DFT results

Compound & Symmetry & System & Method & Result & lab value \\
\hline
LaBiO2Te & Cmcm & start: r²SCAN & G0W0@r2SCAN & minimum direct band gap E_g (G0W0 on r2SCAN) 2.27 eV; energy of the minimum direct gap above E_g in r²SCAN-based G₀W₀ 0.31 eV & - \\
LiYS2 & R-3m & - & DD-r2SCANH with spin-orbit coupling & theoretical electronic band gap 3.49 eV & - \\
KTiNi5Te2 & P4/mmm & - & a learned potential, which relaxed it where DFT didn't & volume after relaxation with a machine-learning potential only 17.64 Å^3/atom; formation energy from geometry optimization with a machine learning interatomic potential alone -0.450 eV/atom; energy above the convex hull after relaxation with a machine-learned potential alone 43 meV/atom & - \\
CaYSn6 & Fm-3m & - & PBEsol with the coupling to phonons & Sommerfeld coefficient 15.57 mJ/(mol K²) & - \\
Li3AgB4 & P-6m2 & - & r2SCAN+rVV10 & formation energy from the elements -0.09 eV/atom & - \\
KNbO2 & P63/mmc & - & r2SCAN meta-GGA & average volume per atom 12.6 Å^3/atom & - \\
KMgRhF6 & P312 & - & G0W0@r2SCAN & theoretical E_g,dir − E_g (G0W0, no excitonic effects) 0.02 eV & - \\
Th2Pt3Te & P4mm & - & r2SCAN meta-GGA & ρ 12.70 g/cm^3; energy of cohesion 6.40 eV/atom; total DOS at the Fermi energy 0.466 per eV per atom & - \\
SrInON & P63mc & - & HSE06 hybrid DFT & theoretical lowest direct bandgap 1.84 eV & - \\
Ta2W & I4/mmm & - & r2SCAN meta-GGA & width of the photon-energy interval showing hyperbolic behaviour 0.00 eV; CIE 1976 a,b chroma 1; lightness in CIE L*a*b* colour space 76; a* (redness/greenness) 1; CIE b* 1; lowest of the three principal plasma energies 5.94 eV & - \\
Bi(OH)S & P21 & - & r2SCAN+D4 & effective mass of electrons 0.32 mₑ & - \\
La2BiN & P4/nmm & - & r2SCAN+rVV10 & average volume per atom 27.5 Å^3/atom & - \\
Cu2GaAlSe2S2 & C2 & - & HSE06 hybrid DFT & theoretical lowest direct bandgap 2.18 eV & - \\
CsMgF3 & P63/mmc & - & r2SCAN meta-GGA & formation energy from the elements -3.48 eV/atom & - \\
RbK3Nb3SbO12 & R3m & - & r2SCAN meta-GGA & ρ 5.11 g/cm^3; energy relative to the most stable decomposition products 19 meV/atom; energy of cohesion 5.46 eV/atom & - \\
AgPbF3 & R3c & - & r2SCAN meta-GGA & net magnetization 0.00 Bohr magnetons per atom & - \\
zinc hydride (ZnH2) & I-42d & - & r2SCAN, static, by perturbation theory & powder-averaged static SHG coefficient 2.05 pm/V; largest static nonlinear optical coefficient d for parallel polarisations 2.79 pm/V & - \\
PdVS2 & P63/mmc & - & r2SCAN meta-GGA & average volume per atom 15.9 Å^3/atom & - \\
BaThF6 & Pm-3 & - & r2SCAN meta-GGA & theoretical electronic band gap 4.56 eV & - \\
CaPtB & P-6m2 & - & r2SCAN, from the optical spectrum & plasma frequency ω_p of the free electrons 6.73 eV & - \\
monoclinic lanthanum tantalate & - & - & r2SCAN meta-GGA & ε(0) 60.9 & static permittivity 21.2 (monoclinic P21/c, ceramic, 300 K, infrared reflectivity fit) \\
Rh2Ir7C & P-3m1 & - & r2SCAN meta-GGA & net magnetization 0.00 Bohr magnetons per atom & - \\
HfOBr2 & Immm & - & r2SCAN, of the electrons alone, at long wavelengths & index of refraction 1.975; double refraction 0.249 & - \\
ThBeSi & P-6m2 & - & DFT (PBEsol) & ρ 8.02 g/cm^3; total DOS at the Fermi energy 0.20 per eV per atom & - \\
Sb2Br3Cl3 & R3 & - & PBE+D3 & lightest principal electron mass 0.75 mₑ; largest principal value of the conduction-band effective mass tensor 0.87 mₑ; electron DOS mass 3.27 mₑ; vertical energy gap from the conduction band edge to the next band up 0.59 eV; minimum energy separation to the next conduction band for states near the CBM 0.00 eV; hole effective mass in the lightest direction 0.61 mₑ & - \\
Ti3C2O2 & R-3m & - & r2SCAN+rVV10 & theoretical electronic band gap 0.00 eV & - \\
BaCuAg & P-6m2 & wavelength: 633, thickness: 10 & r2SCAN, for the best-conducting or the mean polarisation & lowest plasmon energy for the most conductive or the average polarisation 5.88 eV & - \\
LiPdH & P4/mmm & - & r2SCAN meta-GGA & average volume per atom 10.1 Å^3/atom & - \\
Ti2GaSb3 & P-4m2 & - & r2SCAN meta-GGA & formation energy from the elements -0.42 eV/atom & - \\
KAg2P & Fddd & - & HSE06 hybrid DFT & theoretical electronic band gap 1.31 eV & - \\
PaS & Fm-3m & - & DFT (PBEsol) & minimum eigenvalue of the electron-phonon resistivity tensor ρ_e-ph at room temperature 11.01 μΩ-cm; ρ_max/ρ_min over crystal directions 1.00; phonon contribution to the electrical resistivity at 77 K (Ziman formula) 2.30 μΩ-cm; phonon-limited TCR at room temperature 0.35 % per K; Drude relaxation time at room temperature 17.8 fs; DFT-PBEsol intraband plasma frequency 5.00 eV & - \\
CsBeP & C2/m & - & r2SCAN meta-GGA & ρ 3.50 g/cm^3; energy relative to the most stable decomposition products -117 meV/atom; energy of cohesion 3.22 eV/atom & - \\